| formula | method | mean atomic volume [Å³ per atom] | lab value |
|---|---|---|---|
| α-strontium disilicide | DFT (r2SCAN) | 23 | volume = 23.26 Å³/atom (diffraction) |